* NaRbTa2S4 (space group P-3m1): DD-RSH-CAM calculated energy gap 1.22 eV
* SnTiO4 (space group Cmmm, No. 65): r²SCAN calculated energy gap 2.21 eV
* CdI2-type SiS2 (space group P-3m1, No. 164): r²SCAN+rVV10 calculated energy gap 1.70 eV
* Ti3N4 (space group C2/m, No. 12): LDA (VWN) calculated energy gap 0.25 eV; vs measured: Ti3N4 (phase not stated): optical gap 0.93 eV
* wurtzite ZnO, applied [0001]–[11-20] shear of +3%: DD-PBE0 calculated energy gap 2.40 eV; vs measured: unstrained ZnO (P63mc): band gap 3.37 eV (powder, 10 K, photoluminescence)
* SrMg3SnN4 (space group Cm), +0.75% biaxial strain in the (001) plane: GW (G₀W₀@HSE06) calculated energy gap 2.49 eV
* Rb2AgAsF6 (space group Fm-3m), on the lattice of Rb2NaAsF6: DD-r²SCANH calculated energy gap 5.33 eV
* In2GaN3 (space group P-3m1), -2% biaxial strain in the (0001) plane: HSE06@PBE calculated energy gap 1.65 eV
* Al2GaBAs4 (space group P3m1, No. 156): LDA (remark: doubtful: the gap is so narrow that the bands may be crossed or inverted) calculated energy gap 0.11 eV
* Tl2ZnSiP4 (space group I-42m, No. 121): r²SCAN+SOC calculated energy gap 0.81 eV
* Al2PBi (space group Pmc21, No. 26): r²SCAN calculated energy gap 0.71 eV
* Cu2Ba2STeSe (space group Cm, No. 8), under biaxial strain of +1% in the (001) plane: HSE06 calculated energy gap 1.79 eV